Calculated properties

| Compound | Symmetry | Case | lab value | Theory | Remark | Optical dielectric constant |
|---|---|---|---|---|---|---|
| CuB2O4 | I-42d, #122 | - | - | revPBE | - | 4.99 |
| γ-CuBr | - | - | electronic permittivity = 4.08 (square of refractive index) | PBE+D3 | - | 6.21 |
| Sr2CuO2Cl2 | I4/mmm, #139 | - | electronic permittivity = 3.8 (quoted experimental value) | HSE06+D3 | - | 3.82 |
| 2H-MoSe2 | P63/mmc | - | electronic permittivity = 17.1 (2H, in the basal plane, infrared reflectivity) | PBE+U | - | 14.1 |
| calcite-type FeCO3 | - | at the r2SCAN+D4 geometry | - | DFT-HSE06 | on the structure from r²SCAN+D4 | 3.24 |
| lithium niobium oxide (LiNb3O8) | P21/c, #14 | - | - | revPBE+D3 | - | 5.57 |
| BaY2CuO5 | Pnma | - | - | BLYP | - | 6.04 |
| Be2SiO4 | R-3 | - | - | DFT-r2SCAN | - | 2.74 |
| triclinic TlSbS2 | - | - | electronic permittivity = 10.732 (300 K, refractive index dispersion) | DFT-r2SCAN | - | 8.39 |
| double perovskite Ca2InNbO6 | - | - | - | DFT-HSE06 | - | 4.12 |
| cubic RbMnF3 | - | single point on the r2SCAN geometry | electronic permittivity = 2.1 (300 K, infrared reflectivity) | DFT-HSE06 | on the structure from r²SCAN | 2.26 |
| Na2MoO4 | Fd-3m | - | - | r²SCANh | - | 2.74 |